First-principles data

At the r2SCAN meta-GGA level, calcium cyanate (space group R3c) shows an αa (300 K) of 3.1 10⁻⁶/K, a coefficient of linear thermal expansion (CLTE) parallel to b at 300 K of 3.1 10⁻⁶/K and an αc(300 K) of 35.0 10⁻⁶/K. At the r2SCAN meta-GGA level, LiTaO2 (lithium tantalum oxide) (space group P63/mmc) shows an αa (300 K) of 7.6 10⁻⁶/K, a coefficient of linear thermal expansion (CLTE) parallel to b at 300 K of 7.6 10⁻⁶/K and an αc(300 K) of 18.1 10⁻⁶/K. In the lab, MoSe2 (P63/mmc) shows a linear thermal expansion coefficient of 7.2 10⁻⁶/K (in the basal plane, 293 to 1073 K, X-ray diffraction). According to r²SCAN+rVV10, 2H-molybdenum diselenide has an αa (300 K) of 7.0 10⁻⁶/K, a coefficient of linear thermal expansion (CLTE) parallel to b at 300 K of 7.0 10⁻⁶/K and an αc(300 K) of 10.0 10⁻⁶/K. According to r2SCAN meta-GGA, Cr5Ge3 (space group I4/mcm) has an αa (300 K) of 16.8 10⁻⁶/K, a coefficient of linear thermal expansion (CLTE) parallel to b at 300 K of 16.8 10⁻⁶/K and an αc(300 K) of 21.0 10⁻⁶/K. Experiment gives Ag3Sn (Pmmn) a linear thermal expansion coefficient of 21 10⁻⁶/K (298 to 333 K) and a linear thermal expansion coefficient of 22.2 10⁻⁶/K (289 to 509 K). According to r2SCAN meta-GGA, epsilon-Ag3Sn has an αa (300 K) of 19.5 10⁻⁶/K, a coefficient of linear thermal expansion (CLTE) parallel to b at 300 K of 30.0 10⁻⁶/K and an αc(300 K) of 23.0 10⁻⁶/K. At the r2SCAN meta-GGA level, cobalt distannide (space group I4/mcm) shows an αa (300 K) of 17.5 10⁻⁶/K, a coefficient of linear thermal expansion (CLTE) parallel to b at 300 K of 17.5 10⁻⁶/K and an αc(300 K) of 15.8 10⁻⁶/K. At the r2SCAN meta-GGA level, LiNbO3-type zinc metatitanate shows an αa (300 K) of 8.3 10⁻⁶/K, a coefficient of linear thermal expansion (CLTE) parallel to b at 300 K of 8.3 10⁻⁶/K and an αc(300 K) of 6.9 10⁻⁶/K. According to r2SCAN meta-GGA, wurtz-stannite Cu2FeSiS4 has an αa (300 K) of 6.3 10⁻⁶/K, a coefficient of linear thermal expansion (CLTE) parallel to b at 300 K of 12.3 10⁻⁶/K and an αc(300 K) of 7.3 10⁻⁶/K. At the r2SCAN meta-GGA level, Nb3Au2 (space group I4/mmm) shows an αa (300 K) of 6.7 10⁻⁶/K, a coefficient of linear thermal expansion (CLTE) parallel to b at 300 K of 6.7 10⁻⁶/K and an αc(300 K) of 12.6 10⁻⁶/K. At the r2SCAN meta-GGA level, Ba3Rh(CN)3 (space group P63/m) shows an αa (300 K) of 7.1 10⁻⁶/K, a coefficient of linear thermal expansion (CLTE) parallel to b at 300 K of 7.1 10⁻⁶/K and an αc(300 K) of 18.4 10⁻⁶/K. At the r²SCAN+rVV10 level, ordered WSe0.5S1.5 (space group P-6m2) shows an αa (300 K) of 5.8 10⁻⁶/K, a coefficient of linear thermal expansion (CLTE) parallel to b at 300 K of 5.8 10⁻⁶/K and an αc(300 K) of 9.5 10⁻⁶/K. At the r2SCAN meta-GGA level, Zr5Te4 (zirconium telluride) (space group I4/m) shows an αa (300 K) of 9.8 10⁻⁶/K, a coefficient of linear thermal expansion (CLTE) parallel to b at 300 K of 9.8 10⁻⁶/K and an αc(300 K) of 13.0 10⁻⁶/K. Experiment gives MoS2 (P63/mmc) a linear thermal expansion coefficient of 1.9 10⁻⁶/K (hexagonal, in the basal plane, 300 to 1000 K) and a linear thermal expansion coefficient of 8.65 10⁻⁶/K (hexagonal, along c, 300 to 1000 K). According to r²SCAN+rVV10, molybdenite (molybdenum disulphide) (space group P63/mmc) has an αa (300 K) of 6.1 10⁻⁶/K, a coefficient of linear thermal expansion (CLTE) parallel to b at 300 K of 6.1 10⁻⁶/K and an αc(300 K) of 9.9 10⁻⁶/K. At the r2SCAN meta-GGA level, schiavinatoite (NbBO4) shows an αa (300 K) of 3.6 10⁻⁶/K, a coefficient of linear thermal expansion (CLTE) parallel to b at 300 K of 3.6 10⁻⁶/K and an αc(300 K) of 2.9 10⁻⁶/K. According to r²SCAN+U, ZrWO4 (zirconium tungsten oxide) (space group I41/amd) has an αa (300 K) of 7.9 10⁻⁶/K, a coefficient of linear thermal expansion (CLTE) parallel to b at 300 K of 7.9 10⁻⁶/K and an αc(300 K) of 7.7 10⁻⁶/K. At the r2SCAN meta-GGA level, SrPdSn3 intermetallic (space group I4mm) shows an αa (300 K) of 17.1 10⁻⁶/K, a coefficient of linear thermal expansion (CLTE) parallel to b at 300 K of 17.1 10⁻⁶/K and an αc(300 K) of 10.1 10⁻⁶/K. At the r2SCAN meta-GGA level, AlTiN2 (aluminum titanium nitride) (space group P4/mmm) shows an αa (300 K) of 7.4 10⁻⁶/K, a coefficient of linear thermal expansion (CLTE) parallel to b at 300 K of 7.4 10⁻⁶/K and an αc(300 K) of 9.3 10⁻⁶/K. At the r2SCAN meta-GGA level, tetragonal copper cadmium germanium selenide shows an αa (300 K) of 9.9 10⁻⁶/K, a coefficient of linear thermal expansion (CLTE) parallel to b at 300 K of 9.9 10⁻⁶/K and an αc(300 K) of 8.9 10⁻⁶/K. At the r2SCAN meta-GGA level, tantalum arsenide (space group I41md) shows an αa (300 K) of 6.2 10⁻⁶/K, a coefficient of linear thermal expansion (CLTE) parallel to b at 300 K of 6.2 10⁻⁶/K and an αc(300 K) of 5.7 10⁻⁶/K. At the r²SCAN+U level, orthorhombic perovskite yttrium cobaltite shows an αa (300 K) of 0.4 10⁻⁶/K, a coefficient of linear thermal expansion (CLTE) parallel to b at 300 K of 9.1 10⁻⁶/K and an αc(300 K) of 9.9 10⁻⁶/K. According to r2SCAN meta-GGA, CoRu7 (space group P-6m2) has an αa (300 K) of 6.2 10⁻⁶/K, a coefficient of linear thermal expansion (CLTE) parallel to b at 300 K of 6.2 10⁻⁶/K and an αc(300 K) of 9.1 10⁻⁶/K. At the r2SCAN meta-GGA level, LaRu2Ge2 (lanthanum ruthenium germanide) (space group I4/mmm) shows an αa (300 K) of 5.9 10⁻⁶/K, a coefficient of linear thermal expansion (CLTE) parallel to b at 300 K of 5.9 10⁻⁶/K and an αc(300 K) of 12.9 10⁻⁶/K. At the r²SCAN+rVV10 level, Ba5Bi3 intermetallic (space group P63/mcm) shows an αa (300 K) of 9.9 10⁻⁶/K, a coefficient of linear thermal expansion (CLTE) parallel to b at 300 K of 9.9 10⁻⁶/K and an αc(300 K) of 36.0 10⁻⁶/K. At the r2SCAN meta-GGA level, L10 MnGa shows an αa (300 K) of 18.8 10⁻⁶/K, a coefficient of linear thermal expansion (CLTE) parallel to b at 300 K of 18.8 10⁻⁶/K and an αc(300 K) of 12.8 10⁻⁶/K.